When FeCo2Ni [Cmmm] is calculated with DFT (PBE) (remark: without LO-TO splitting), the maximum zone-center phonon frequency (no LO-TO splitting) is 283 cm⁻¹.
We ran DFT (PBEsol) on Ga7N2P3As2 [Cm] and found that its direction-averaged hole mass m_h (harmonic mean) is 0.134 m_e.
We ran DFT (PBEsol) on alpha-MgSO4 (biaxially strained by -1.5% in the (001) plane) and found that its volume per atom is 10.8 Å³/atom. In the lab, unstrained MgSO4 (Cmcm) shows a volume of 10.96 Å³/atom (4 K, diffraction).
When 1T-SnSSe (biaxially strained by -0.75% in the (0001) plane) is calculated with LDA (VWN), the conduction-band effective mass is 0.30 m_e.
When Ga2AsBi [P-4m2] (at p = 1.5 GPa) is calculated with DFT (r2SCAN), the ΔV/V is -2.588 %.
When zinc-blende CdTe (ε_[111] = +2.4%, uniaxial) is calculated with bond-order (force field), the strain energy per atom is 3.065 meV/atom and the uniaxial stress (tension positive) is 1.212 GPa.
When MoSeTe [P-6m2] is calculated with rev-vdW-DF2, the unit-cell parameter a is 3.416 Å, the cell parameter along the c axis is 13.54 Å, the ρ_calc is 7.346 g cm⁻³ and the mean distance to the closest neighbouring atom is 2.638 Å.
When ordered Zr0.5Ti0.5Se2 [P2/m] is calculated with DFT (r2SCAN), the density of states within about 0.2 eV of the Fermi energy is 0.130 states/eV per atom.
We ran DFT (PBEsol) on Pb3ZrTi2O9 [Pm] and found that its unit-cell parameter a is 5.785 Å, its lattice parameter b is 3.967 Å, its cell parameter along the c axis is 8.938 Å, its ρ_calc is 8.003 g cm⁻³, its mean distance to the closest neighbouring atom is 2.024 Å and its angle β between the conventional lattice vectors a and c is 105.5 deg.
We ran PBE+D3 on cubic AlAs (biaxially strained by -3% in the (001) plane) and found that its calculated E_gap is 1.30 eV. In experiments on unstrained AlAs (F-43m), the band gap is 2.17 eV (300 K).
We ran DFT-LDA on CdI2-type HfSe2 and found that its C44 is 15.34 GPa.
When an ultrathin sheet of GeSb2STe3 (uniaxial Δa/a_0 = -0.8%, with a the shortest lattice vector) is calculated with hybrid DFT (HSE06), the calculated minimum direct band gap is 0.746 eV.
When Sn3GeSi2N8 [Pm] (biaxially strained by +1.5% in the (010) plane) is calculated with PBE0@PBE, the calculated E_gap is 2.95 eV.
When MgZn7S6Se2 [P3m1] (biaxially strained by +3% in the (0001) plane) is calculated with DFT (PBEsol), the direction-averaged hole mass m_h (harmonic mean) is 0.406 m_e, the strain energy per atom is 14.96 meV/atom and the half-trace of the in-plane stress tensor (compression negative) is 3.888 GPa.
We ran rev-vdW-DF2 on SrSnO2 [P21/m] (remark: doubtful) and found that its volume per atom is 20.1 Å³/atom.
When FeCl2 [C2/m] ((001)-plane biaxial strain: +3%, cell clamped out of plane) is calculated with rev-vdW-DF2 (remark: not the ground state; doubtful), the density of states within about 0.4 eV of the Fermi energy is 0.954 states/eV per atom.
We ran DFT (r2SCAN) on Pd4V2Si3 [Amm2] and found that its density of states within about 0.2 eV of the Fermi energy is 0.416 states/eV per atom.
When ordered Hf0.125Ti0.875Si [Pm] (biaxially strained by -3% in the (001) plane) is calculated with DFT (PBEsol), the unit-cell parameter a is 4.856 Å, the lattice parameter b is 7.063 Å, the cell parameter along the c axis is 6.714 Å, the ρ_calc is 5.324 g cm⁻³, the mean distance to the closest neighbouring atom is 2.432 Å and the minimum first-shell distance around Ti is 2.490 Å.
We ran DFT (PBEsol) on Pt4CoAl3 [P3m1] and found that its volume per atom is 14.2 Å³/atom.
When In2O3 [C2/m] is calculated with HSE06@PBE, the calculated minimum direct band gap is 2.224 eV. In experiments on In2O3 (Ia-3), the optical gap is 3.7 eV.
When ordered Sn0.5Si0.5O2 [Fmmm] is calculated with rigid-ion Morse (force field), the G_Hill is 15.93 GPa and the aggregate Young's modulus Y (VRH) is 45.09 GPa.
We ran DFT (PBEsol) on Cd3Mg3S5Se [P3m1] and found that its formation energy from the elements is -0.99 eV atom⁻¹.
When PbMg5S3Se3 [Cm] is calculated with HSE06@PBE, the calculated minimum direct band gap is 3.203 eV.
When tetradymite-type Sb2SeTe2 is calculated with DFT-LDA (remark: doubtful: it includes the strain energy of another functional's geometry), the formation energy from the elements is -0.17 eV atom⁻¹.